Simulation summary

Crystal & Symmetry & System & observed & Method & Result \\
\hline
B2 RuAl & Pm-3m & at 3 GPa & RuAl (Pm-3m) at ambient pressure: volume 13.39 Å³/atom (diffraction) & DFT (PBEsol) & volume 13 Å³ per atom \\
NiB & Cmcm & -3.6% biaxial strain in the (100) plane & unstrained NiB (Cmcm): volume 8.02 Å³/atom (diffraction) & DFT (PBEsol) & volume 8 Å³ per atom \\
ordered Hg$_{0.5}$Mg$_{0.5}$S & P3m1 & - & - & HSE06@PBE & calculated smallest direct gap 1.750 eV \\
Al$_{2}$NP & R3m & -1.6% (0001) biaxial strain & - & DFT-LDA & volume 14 Å³ per atom \\